First-principles data

crystal; symmetry; system; theory; remark; result; observed
Cd3Al2O6; R3m, no. 160; -; PBEsol; -; "density 5.893 g/cm³; mean distance to the nearest neighbour 2.021 Å; lattice constant a 3.226 Å; lattice constant c 45.68 Å; mean distance from the Al site to its first shell of neighbours 1.974 Å"; -
MgZnO2; I-42d, no. 122; biaxial ε_∥ = +0.5%, (100) plane; rigid-ion Morse (force field); -; "energy relative to the unstrained cell 0.123 meV/atom; mean in-plane stress, positive in tension 0.329 GPa"; -
TiVO4; Cmmm, no. 65; uniaxial strain ∥ [001]: +4.5%; optB88-vdW; -; "density of states within about 0.2 eV of the Fermi level 0.627 states/eV per atom; spin polarisation near the Fermi level 99.97 %; largest spin moment on one atom 0.975 μB"; -
Ta2VOs; Fm-3m, no. 225; -; PBE; -; volume 15.9 Å³ per atom; -
In2GaScN4; I-4; -; PBE; doubtful: it includes the strain energy of another functional's geometry; formation energy -0.57 eV per atom; -
ice VIII (H2O); I41/amd; -0.5% biaxial strain in the (001) plane; PBE+D3(BJ); -; static dielectric constant 4.5; unstrained H2O (ice I, P63/mmc): static permittivity = 99
AlBN2; R3m; -; HSE06@PBE; -; calculated band gap 4.47 eV; -
Cu6GaPb; Pmm2; -2% uniaxial strain along [100]; PET-OMat-S (machine-learned potential); -; volume 14.2 Å³ per atom; -
SnCO4; R-3m, no. 166; -; r2SCAN; -; formation energy -0.95 eV per atom; -
NbMoN2; P-6m2, no. 187; -; SevenNet-0 (machine-learned potential); -; volume 10.8 Å³ per atom; -
LuTaO4; Pc, no. 7; -; LDA; -; volume 11.6 Å³ per atom; LuTaO4 (P2/c): volume = 11.92 Å³/atom (diffraction)
MgAl2S2Se2; R-3m, no. 166; biaxial ε_∥ = -1.6%, (0001) plane; MACE-MPA-0+D3(BJ) (machine-learned potential); -; lowest optical phonon at the zone centre (negative if imaginary) 44.69 cm⁻¹; -
Pb2TiTaO6; P4/mmm, no. 123; +1% axial strain along [100] at fixed cross-section; LDA; -; density of states within about 0.2 eV of the Fermi level 0.299 states/eV per atom; -
corundum V2O3; -; -; LDA; -; "density of states within about 0.2 eV of the Fermi level 0.970 states/eV per atom; largest spin moment on one atom 0.426 μB"; ordered moment = 1.2 μB (for V)
Pb2HfSnO6; P4mm, no. 99; -; r2SCAN; -; hole mass (harmonic mean over directions) 0.901 m_e; -
MoTa2VO8; Cm; -1% biaxial strain in the (001) plane; PBE; -; "lattice constant a 12.14 Å; lattice constant b 3.971 Å; lattice constant c 6.783 Å; density 6.736 g/cm³; mean distance to the nearest neighbour 1.924 Å; shortest distance from Mo to its first shell of neighbours 1.772 Å"; -
Li2TaNbO6; R3; +3.6% uniaxial strain along [0001]; MACE-MPA-0 (machine-learned potential); -; "energy relative to the unstrained cell 8.356 meV/atom; uniaxial stress, positive in tension 7.007 GPa"; -
AuNiSe2; Amm2, no. 38; -; LAK; -; density of states within about 0.4 eV of the Fermi level 0.742 states/eV per atom; -
Zr2N2O; I4/mmm, no. 139; -; r2SCAN; -; calculated smallest direct gap 2.382 eV; -
zincblende AlP; F-43m, no. 216; +1.6% (111) biaxial strain, out-of-plane dimension fixed; GLLB-SC; -; hole mass (harmonic mean over directions) 0.385 m_e; -
SrFeO2; P4/mmm, no. 123; NM calculation; LDA; -; density of states within about 0.4 eV of the Fermi level 1.022 states/eV per atom; -
HgZn5Te6; Pm, no. 6; -; r2SCAN; -; volume 29.6 Å³ per atom; -
Ta3TiC4; Pm-3m, no. 221; -; PBE; doubtful: it includes the strain energy of another functional's geometry; formation energy -0.76 eV per atom; -
Zn2PH; P-6m2, no. 187; -; PBEsol; -; volume 15.7 Å³ per atom; -